## KNa$_2$SbS$_4$ (space group I$\bar{4}$2m)
r²SCAN results
formation energy: -1.0 eV per atom

## In2GaAlSb4 (space group P1), neutral Sb vacancy (next to 1 Al, 2 Ga and 1 In), 32-atom cell
r²SCAN results
theoretical gap between filled and empty levels: 0.000 eV

## Nb$_3$CN$_2$ (space group I4/mmm), Ta substituting for Nb (Ta$_{Nb}$) (next to 1 C and 5 N), x_Ta = 16.7%
WC results
remark: doubtful
density of states within about 0.4 eV of the Fermi level: 0.463 states/eV per atom

## SnGe$_2$Si$_9$ (space group Cm)
PET-OMAD-S (machine-learned potential) results
shear modulus (Hill average): 43.12 GPa
Young's modulus (Hill average): 109.2 GPa
Poisson's ratio (Hill average): 0.266
Vickers hardness (empirical estimate): 6.510 GPa
longitudinal speed of sound in a polycrystal: 6.370 km/s
transverse speed of sound in a polycrystal: 3.596 km/s

## CrSi2-type TaGe$_2$
LDA results
remark: doubtful: it includes the strain energy of another functional's geometry
formation energy: -0.3 eV per atom

## Li$_2$AgPb, (110)-oriented film, ca. 9 Å thick
LDA results
density of states within about 0.2 eV of the Fermi level: 0.389 states/eV per atom

## GeSiN$_2$ (space group I$\bar{4}$2d)
LDA results
formation energy: -0.5 eV per atom

## ZrSn$_2$S$_6$, nanosheet
PBEsol results
formation energy: -0.8 eV per atom

## RhPb$_2$ (space group I4/mcm)
SevenNet-l3i5 (machine-learned potential) results
volume: 23 Å³ per atom
expt.: volume = 21.64 Å³/atom (diffraction)

## Mo6PtAl (space group Pm-3), Ag substituting for Pt, 1 in 4
PBEsol results
substitution energy: 2.2 eV

## Pd4Pt2Si3 (space group Amm2)
PBE results
volume: 15 Å³ per atom

## BeZnO$_2$ (space group I$\bar{4}$2d)
PBE results
lattice constant a: 4.301 Å
lattice constant c: 8.017 Å

## 2H-WSe$_2$, Sb substituting for W (Sb$_{W}$), 1/8 substitution
PBE results
remark: doubtful
net spin moment of the cell: 0.488 μB
largest spin moment on one atom: 0.143 μB

## MgCdSTe (space group P3m1), (11-20) surface, 6.5 Å film
PBEsol results
mean distance to the nearest neighbour: 2.506 Å
distance between the film's outermost nuclei: 4.970 Å
shortest distance between two atoms: 2.368 Å

## TiSi$_4$C$_5$ (space group R3m), P substituting for C (P$_{C}$) (site 2 of 5), 1/20 substitution
PBE+rVV10L results
theoretical widest gap near the Fermi level: 1.188 eV
theoretical gap between filled and empty levels: 0.000 eV

## MgCuAl$_2$(001) (space group Cmcm), 7.0 Å slab
PET-OMat-S (machine-learned potential) results
surface energy: 1.4 J/m²